Q: What does r²SCAN give for Mo (+1.5% shear deformation between [110] and [001])?
A: The electron-phonon resistivity at 300 K is 5.4 micro-ohm cm.
Measurements on unstrained Mo (Im-3m) find a resistivity of 5.3 μΩ cm (295 K, bulk pure metal).

Task: estimate the GGA-PBEsol result for rock-salt HfC (space group Fm-3m) (+1% biaxial strain in the (110) plane).
Answer: electron-phonon resistivity at 300 K 14.1 micro-ohm cm
As measured, unstrained HfC (cubic (A1), Fm-3m) has a resistivity of 37 μΩ cm.

Task: estimate the GGA-PBEsol result for Ta (space group Im-3m).
Answer: electron-phonon resistivity at 300 K 12.4 micro-ohm cm
Experimentally, Ta (Im-3m) has a resistivity of 13.1 μΩ cm (polycrystal, 293 K, handbook value).

Q: What does r²SCAN give for φ-AgIn2?
A: The electron-phonon resistivity at 300 K is 13.3 micro-ohm cm.

Q: What does r²SCAN give for hexagonal ReB2 (space group P6_3/mmc) (uniaxially strained by -1% along [0001])?
A: The electron-phonon resistivity at 300 K is 5.8 micro-ohm cm.

Q: What does r²SCAN give for CaCu5-type YCu5 (space group P6/mmm)?
A: The electron-phonon resistivity at 300 K is 8.9 micro-ohm cm.

Task: estimate the r²SCAN result for Pt (remark: doubtful).
Answer: electron-phonon resistivity at 300 K 10.5 micro-ohm cm
In experiments on it, the resistivity is 10.5 μΩ cm (bulk).

Task: estimate the GGA-PBEsol result for HfTiGe2Si2 (space group F222).
Answer: electron-phonon resistivity at 300 K 13.7 micro-ohm cm

Task: estimate the GGA-PBEsol result for HfRhCoAl (space group P4mm).
Answer: electron-phonon resistivity at 300 K 26.1 micro-ohm cm

Task: estimate the GGA-PBEsol result for Pt2Ga3 (space group P-3m1) (+0.75% equibiaxial strain in (0001)).
Answer: electron-phonon resistivity at 300 K 16.3 micro-ohm cm

Task: estimate the GGA-PBEsol result for TaN (space group P-62m).
Answer: electron-phonon resistivity at 300 K 10.6 micro-ohm cm
Measurements on it find a resistivity of 128 μΩ cm (ε).

Q: What does GGA-PBEsol give for C15 HfZn2 (space group Fd-3m) (+1.6% equibiaxial strain in (001))?
A: The electron-phonon resistivity at 300 K is 71.2 micro-ohm cm.

Task: estimate the GGA-PBEsol result for B2 RuAl (space group Pm-3m).
Answer: electron-phonon resistivity at 300 K 6.7 micro-ohm cm
When it is measured, the resistivity is 14.3 μΩ cm (polycrystal, 300 K, van der Pauw).

Task: estimate the r²SCAN result for gamma-TiAl (space group P4/mmm) (at 8 GPa).
Answer: electron-phonon resistivity at 300 K 15.1 micro-ohm cm
As measured, TiAl (phase not stated) at ambient pressure has a resistivity of 48.5 μΩ cm (fused sample).

Q: What does r²SCAN give for AuAg2In (space group P-3m1)?
A: The electron-phonon resistivity at 300 K is 7.5 micro-ohm cm.

Task: estimate the GGA-PBEsol result for AuGa2 (space group Fm-3m) (at 2.5 GPa).
Answer: electron-phonon resistivity at 300 K 9.0 micro-ohm cm
Experiment gives AuGa2 (Fm-3m) at ambient pressure a resistivity of 13 μΩ cm (295 K, quoted from Jan et al.).

Q: What does GGA-PBEsol give for VTiC (space group R3m) (same cell size and shape as ZrTiC)?
A: The electron-phonon resistivity at 300 K is 44.7 micro-ohm cm.

Task: estimate the r²SCAN result for hcp Mg (space group P63/mmc) (-3% biaxial strain in the (0001) plane).
Answer: electron-phonon resistivity at 300 K 3.9 micro-ohm cm
Experiment gives unstrained Mg (P63/mmc) a resistivity of 4.47 μΩ cm (pure).

Q: What does GGA-PBEsol give for W ((111) in-plane biaxial strain of +2%, no out-of-plane cell relaxation)?
A: The electron-phonon resistivity at 300 K is 6.2 micro-ohm cm.
Experimentally, unstrained W (bcc, Im-3m) has a resistivity of 5.65 μΩ cm (300 K).

Task: estimate the r²SCAN result for hcp Y (space group P6_3/mmc) (P = 1.5 GPa).
Answer: electron-phonon resistivity at 300 K 61.3 micro-ohm cm
Experiment gives Y (hcp, P63/mmc) at ambient pressure a resistivity of 59.6 μΩ cm (298 K).

Task: estimate the GGA-PBEsol result for rock-salt YS (space group Fm-3m) (+2% uniaxial strain along [110]) (remark: doubtful).
Answer: electron-phonon resistivity at 300 K 20.0 micro-ohm cm

Q: What does GGA-PBEsol give for Ta3Al5 (space group P4/mmm)?
A: The electron-phonon resistivity at 300 K is 43.2 micro-ohm cm.

Task: estimate the r²SCAN result for B2 MgAg (space group Pm-3m).
Answer: electron-phonon resistivity at 300 K 3.7 micro-ohm cm
In the lab, it shows a resistivity of 4.873 μΩ cm.

Task: estimate the GGA-PBEsol result for rock salt SnAs (space group Fm-3m).
Answer: electron-phonon resistivity at 300 K 7.5 micro-ohm cm
As measured, it has a resistivity of 50 μΩ cm (298 K).

Q: What does GGA-PBEsol give for PtCu3 (space group Pmmm)?
A: The electron-phonon resistivity at 300 K is 3.3 micro-ohm cm.
When PtCu3 (disordered fcc (A1), Fm-3m) is measured, the resistivity is 1.8 μΩ cm (298 K, phonon part only, residual resistivity subtracted).

Q: What does GGA-PBEsol give for Nb2Hf2C3 (space group I4/mmm) (same cell size and shape as Nb2W2C3)?
A: The electron-phonon resistivity at 300 K is 40.0 micro-ohm cm.

Task: estimate the r²SCAN result for Heusler TiRu2Al (space group Fm-3m) (same cell size and shape as WRu2Al).
Answer: electron-phonon resistivity at 300 K 25.3 micro-ohm cm

Task: estimate the r²SCAN result for Hf2Si (space group I4/mcm).
Answer: electron-phonon resistivity at 300 K 23.3 micro-ohm cm

Q: What does GGA-PBEsol give for HfZr2N3 (space group I4/mmm)?
A: The electron-phonon resistivity at 300 K is 13.2 micro-ohm cm.

Task: estimate the r²SCAN result for fluorite-type PtIn2.
Answer: electron-phonon resistivity at 300 K 5.7 micro-ohm cm

Q: What does GGA-PBEsol give for 3R-CaSi2 (space group R-3m)?
A: The electron-phonon resistivity at 300 K is 34.9 micro-ohm cm.
In the lab, it shows a resistivity of 33.2 μΩ cm (3-layer polytype, polycrystal, 273 K).

Q: What does GGA-PBEsol give for Al?
A: The electron-phonon resistivity at 300 K is 2.3 micro-ohm cm.
Experimentally, it has a resistivity of 2.65 μΩ cm (293 K).